Simulation summary

We ran DFT (PBEsol) on Ga4Ni3CoIr4Fe2Ti2 in Fmm2, #42 and found that its density of electronic states g(E) within roughly 0.4 eV on either side of the Fermi level is 0.658 states/eV per atom, its spin polarization near the Fermi level is -42.90 % and its largest single-site spin moment (m_max) is 2.502 Bohr magnetons.
When TiAlO3 in R-3 (+1.5% biaxial strain in the (0001) plane, other dimensions held) is calculated with HSE06 hybrid DFT, the magnetic moment per atom is 0.2 μB per atom.
We ran HSE06 hybrid DFT on CrLi2RbO4 in I-42m, #121 (spins ferromagnetic) and found that its magnetic moment per atom is 0.1 μB per atom.
We ran r2SCAN meta-GGA on SnMnLi2Se4 in I-4, #82 (+3% biaxial strain in the (110) plane) (remark: doubtful) and found that its electron band mass is 0.55 mₑ.
When Pt3Co in Pm-3m, #221 (+2% biaxial strain in the (110) plane) is calculated with PET-OMat-S (machine-learned potential), the average volume per atom is 15 Å3/atom. In the lab, unstrained Pt3Co (Pm-3m) shows a volume of 14.06 Å³/atom (diffraction).
We ran MGGAC on CrRb3O4 in I-42m, #121 and found that its largest single-site spin moment (m_max) is 0.942 Bohr magnetons.
We ran r2SCAN meta-GGA on Mg2SbAs3 in Cmc21 (at 2 GPa) and found that its calculated min. direct gap is 1.138 eV.
We ran r2SCAN meta-GGA on PdCoY2C in P4/mmm, #123 (+2% biaxial strain in the (001) plane, other dimensions held) and found that its density of electronic states g(E) within roughly 0.2 eV on either side of the Fermi level is 0.452 states/eV per atom, its total energy per atom referenced to zero strain is 11.78 meV/atom and its mean in-plane stress σ∥ (positive = tensile) is 5.123 GPa.